crystal & space group & system & functional & remark & result & expt. \\
\hline
VHf$_3$C$_2$N$_2$ & P3m1 & - & PET-OMAD-S (machine-learned potential) & - & G$_H$ 104.8 GPa; Young's modulus (Voigt–Reuss–Hill average) 273.9 GPa; C$_{11}$ 420.1 GPa; C$_{12}$ 134.4 GPa; C$_{13}$ 99.27 GPa; C$_{33}$ 638.8 GPa & - \\
MoCo2 & Fd-3m & - & r²SCAN+rVV10 & doubtful & G$_H$ 92.20 GPa; Young's modulus (Voigt–Reuss–Hill average) 243.9 GPa; C$_{11}$ 323.7 GPa; C$_{12}$ 181.8 GPa; C$_{44}$ 109.9 GPa; ν (Hill average) 0.323 & - \\
In2Al3P4As & R3m & - & GFN1-xTB (tight binding) & - & G$_H$ 26.81 GPa; Young's modulus (Voigt–Reuss–Hill average) 70.93 GPa; C$_{11}$ 108.3 GPa; C$_{12}$ 50.47 GPa; C$_{13}$ 41.09 GPa; C$_{33}$ 119.6 GPa & - \\
CSiO$_4$ & F$\bar{4}$3m & - & MACE-MPA-0 (machine-learned potential) & - & G$_H$ 70.66 GPa; Young's modulus (Voigt–Reuss–Hill average) 187.9 GPa; C$_{11}$ 237.3 GPa; C$_{12}$ 156.9 GPa; C$_{44}$ 103.1 GPa; ν (Hill average) 0.330 & - \\
GaIn$_3$As$_2$P$_2$ & P$\bar{4}$m2 & - & GGA-PBE & doubtful & G$_H$ 26.39 GPa; Young's modulus (Voigt–Reuss–Hill average) 67.73 GPa; C$_{11}$ 88.41 GPa; C$_{12}$ 31.91 GPa; C$_{13}$ 37.86 GPa; C$_{33}$ 77.24 GPa & - \\
CdGeN2 & P3m1 & - & MACE-MPA-0 (machine-learned potential) & - & G$_H$ 39.13 GPa; Young's modulus (Voigt–Reuss–Hill average) 105.7 GPa; C$_{11}$ 148.7 GPa; C$_{12}$ 74.54 GPa; C$_{13}$ 94.88 GPa; C$_{33}$ 301.9 GPa & - \\
Ta2HfTiO8 & Immm & - & MACE-MPA-0 (machine-learned potential) & - & G$_H$ 76.66 GPa; Young's modulus (Voigt–Reuss–Hill average) 204.2 GPa & - \\
ordered GaP$_{0.5}$As$_{0.5}$ & P$\bar{4}$m2 & lattice fixed to that of In$_2$PAs & GFN1-xTB (tight binding) & - & G$_H$ 25.25 GPa; Young's modulus (Voigt–Reuss–Hill average) 58.11 GPa; C$_{11}$ 63.75 GPa; C$_{12}$ 6.89 GPa; C$_{13}$ 12.99 GPa; C$_{33}$ 56.54 GPa & - \\
wurtzite SiGe & P63mc & - & GGA-PBEsol & - & G$_H$ 55.95 GPa; Young's modulus (Voigt–Reuss–Hill average) 136.7 GPa; energy relative to the I$\bar{4}$m2 phase 20.89 meV atom⁻¹; ν (Hill average) 0.222; empirically predicted hardness H$_V$ 8.448 GPa & - \\
half-Heusler ScNiSb & F-43m & - & GGA-PBEsol & - & G$_H$ 72.70 GPa; Young's modulus (Voigt–Reuss–Hill average) 180.1 GPa; C$_{11}$ 217.4 GPa; C$_{12}$ 63.81 GPa; C$_{44}$ 70.11 GPa & - \\
Li$_2$SeO$_4$ (lithium selenate) & Cmcm & - & MACE-MPA-0 (machine-learned potential) & - & G$_H$ 23.30 GPa; Young's modulus (Voigt–Reuss–Hill average) 61.14 GPa; ν (Hill average) 0.312; polycrystalline longitudinal sound velocity 5.127 km s⁻¹; shear sound speed (polycrystalline) 2.681 km s⁻¹; elastic Debye temperature θ$_D$ 395.9 K & - \\
AlGa$_5$As$_3$Sb$_3$ & R3 & - & PET-OMat-S (machine-learned potential) & - & G$_H$ 29.77 GPa; Young's modulus (Voigt–Reuss–Hill average) 74.28 GPa; C$_{11}$ 91.05 GPa; C$_{12}$ 32.85 GPa; C$_{13}$ 20.35 GPa; C$_{33}$ 112.6 GPa & - \\
Zr$_2$LaNaO$_6$ & P4/mmm & - & MACE-MPA-0 (machine-learned potential) & - & G$_H$ 69.29 GPa; Young's modulus (Voigt–Reuss–Hill average) 182.5 GPa; C$_{11}$ 295.8 GPa; C$_{12}$ 82.25 GPa; C$_{13}$ 105.8 GPa; C$_{33}$ 322.5 GPa & - \\
AlGa$_2$As$_2$Sb & P3m1 & - & r²SCAN & - & G$_H$ 41.39 GPa; Young's modulus (Voigt–Reuss–Hill average) 102.9 GPa; C$_{11}$ 128.9 GPa; C$_{12}$ 38.84 GPa; C$_{13}$ 31.83 GPa & - \\
NbAs & I41md & on the lattice of NbP & GGA-PBEsol & - & G$_H$ 106.8 GPa; Young's modulus (Voigt–Reuss–Hill average) 282.7 GPa; C$_{11}$ 411.0 GPa; C$_{12}$ 243.7 GPa; C$_{13}$ 200.3 GPa; C$_{33}$ 327.3 GPa & - \\
S (sulfur) & Pmma & - & MACE-MPA-0 (machine-learned potential) & doubtful: it relaxed to a cell whose proportions differ from the given one's by over 8% & G$_H$ 10.51 GPa; Young's modulus (Voigt–Reuss–Hill average) 26.88 GPa; ν (Hill average) 0.279; polycrystalline longitudinal sound velocity 3.836 km s⁻¹; shear sound speed (polycrystalline) 2.124 km s⁻¹; elastic Debye temperature θ$_D$ 248.2 K & S (Fddd): Young's modulus = 19.5 GPa, Debye temperature = 187.5 K (single crystal, from elastic constants, ultrasonic wave velocities); S (amorphous, glassy): shear modulus = 2.1 GPa (273 K), Poisson's ratio = 0.379 (273 K) \\